Calculated properties

* ZrTiZnGa (I-4m2): HSE06 hybrid DFT V/N 17.0 A^3/atom
* Ti<sub>6</sub>NbV<sub>2</sub>Zn<sub>3</sub> (Cmmm, #65): r2SCAN meta-GGA V/N 15.7 A^3/atom
* Ca5B3O9F (Cm), at 8 GPa: CHGNet 0.3.0 (machine-learned potential) V/N 11.9 A^3/atom; vs observed: Ca5B3O9F (Cm) at ambient pressure: volume = 12.59 Å³/atom (diffraction)
* AuCu (Pm-3m): GGA-PBEsol V/N 14.2 A^3/atom; vs observed: AuCu (P4/mmm): volume = 14.39 Å³/atom (diffraction)
* Cu<sub>2</sub>CdSnSeTe<sub>3</sub> (Cm, #8), -3% [010] uniaxial strain: MACE-MPA-0 (machine-learned potential) V/N 29.4 A^3/atom
* WTaSi<sub>2</sub>C<sub>4</sub> (P3m1, #156): GGA-PBEsol V/N 11.7 A^3/atom
* BaZrN<sub>2</sub> (I-42d, #122): r2SCAN meta-GGA V/N 19.4 A^3/atom
* B2Al4P5As (P3m1), +1.5% biaxial strain in the (0001) plane: r²SCANh V/N 18.3 A^3/atom